Simulation summary

Q: What does GGA-PBE give for cesium hexafluorogermanate (Cs₂GeF₆) in #225?
A: The energy of formation is -2.77 eV per atom.

Q: What does PW91 give for AgHg₃Li₁₂ in #221?
A: The energy of formation is -0.33 eV per atom.

Q: What does GGA-PBEsol give for Mn₃Fe₂Pt₃Ni₄ in #6 (remark: not the ground state)?
A: The energy of formation is -0.08 eV per atom.

Q: What does GGA-PBEsol give for Ba4ZrO6 in R-3c?
A: The energy of formation is -2.92 eV per atom.

Q: What does GGA-PBE give for MgCdCu₄Si₂Se₈ in #6 (remark: doubtful: it includes the strain energy of another functional's geometry)?
A: The energy of formation is -0.45 eV per atom.

Task: estimate the GGA-PBEsol result for MnP-type nickel germanide.
Answer: energy of formation -0.37 eV per atom

Q: What does MACE-MPA-0 (machine-learned potential) give for Y3LuHf8Zr4 in P-6m2?
A: The energy of formation is 0.08 eV per atom.

Q: What does rev-vdW-DF2 give for cobalt(III) bromide (CoBr₃) in #193?
A: The energy of formation is -0.62 eV per atom.

Q: What does r2SCAN+D3(BJ) give for a sheet of PbCdTe2 in R3m (1 layer)?
A: The energy of formation is -0.21 eV per atom.

Task: estimate the GGA-PBEsol result for Ti₄FeCo₃ in #229.
Answer: energy of formation -0.43 eV per atom

Task: estimate the r²SCAN result for Al₃GaAs₄ in #215.
Answer: energy of formation -0.59 eV per atom

Task: estimate the PET-OMAD-S (machine-learned potential) result for Tl2Ga2Se2TeS in Fmm2.
Answer: energy of formation -0.48 eV per atom

Q: What does GGA-PBEsol give for La₂Co₃ in #64?
A: The energy of formation is -0.07 eV per atom.

Q: What does GGA-PBEsol give for B20 PtAl (remark: doubtful: it includes the strain energy of another functional's geometry)?
A: The energy of formation is -1.04 eV per atom.
In the lab, it shows a formation enthalpy of -47.95 kcal/mol (298 K).

Q: What does WC give for a 2D sheet of TiZr₂S₆?
A: The energy of formation is -1.59 eV per atom.

Q: What does GGA-PBE give for MgCd₂Se₃ in #186?
A: The energy of formation is -0.83 eV per atom.

Task: estimate the PBE+D3(BJ) result for a 2D sheet of niobium diselenide (NbSe₂) in #194 (1 ML).
Answer: energy of formation -0.73 eV per atom

Q: What does AM05 give for a 2D sheet of Hf₂Zr₂S₄Te₃Se (remark: doubtful: it includes the strain energy of another functional's geometry)?
A: The energy of formation is -1.28 eV per atom.

Q: What does r²SCAN give for Pt₂AgCu₄Al₃ in #8 (remark: doubtful: it includes the strain energy of another functional's geometry)?
A: The energy of formation is -0.35 eV per atom.

Task: estimate the PBE+D3(BJ) result for Bi₃SbTe₆ in #8.
Answer: energy of formation -0.20 eV per atom

Task: estimate the GGA-PBEsol result for Ta₂Nb₂PN₃ in #5.
Answer: energy of formation -1.01 eV per atom

Q: What does GGA-PBEsol give for Cu3Au-type PdAu₃?
A: The energy of formation is -0.07 eV per atom.
When PdAu3 (alloy, Fm-3m) is measured, the formation enthalpy is -32 kJ/mol (298 K, direct reaction calorimetry).

Task: estimate the GGA-PBEsol result for Cs2SnF6 in P-3m1.
Answer: energy of formation -2.79 eV per atom

Q: What does MACE-MPA-0 (machine-learned potential) give for NiCu in #221?
A: The energy of formation is 0.09 eV per atom.

Q: What does WC give for M'-yttrium tantalate in #13 (remark: doubtful: it includes the strain energy of another functional's geometry)?
A: The energy of formation is -3.34 eV per atom.
Measurements on it find a formation enthalpy of -2067 kJ/mol (M' monoclinic, powder, 298 K, oxide melt solution calorimetry with literature oxide enthalpies).

Q: What does rSCAN give for a 2D sheet of 2H-WSSe (1 ML) (remark: doubtful: it includes the strain energy of another functional's geometry)?
A: The energy of formation is -0.77 eV per atom.

Task: estimate the PET-OMat-S (machine-learned potential) result for EuGe2-type strontium digermanide.
Answer: energy of formation -0.51 eV per atom

Task: estimate the MACE-MPA-0 (machine-learned potential) result for Pb₆Sn₄SeS₃Te₆ in #5.
Answer: energy of formation -0.40 eV per atom

Q: What does PET-MAD-S 1.6 (machine-learned potential) give for a 2D sheet of lead(II) selenide (PbSe) in #63 (1 ML) (remark: doubtful: it includes the strain energy of another functional's geometry)?
A: The energy of formation is -0.59 eV per atom.

Q: What does PBE+D3(BJ) give for InTe in P63/mmc?
A: The energy of formation is -0.27 eV per atom.
When InTe (I4/mcm) is measured, the formation enthalpy is -17.2 kcal/mol (298 K).

Q: What does GGA-PBEsol give for InGa2AlP4 in Cm?
A: The energy of formation is -0.37 eV per atom.

Task: estimate the GGA-PBEsol result for C54 TiGe2 in Fddd (remark: doubtful: it includes the strain energy of another functional's geometry).
Answer: energy of formation -0.52 eV per atom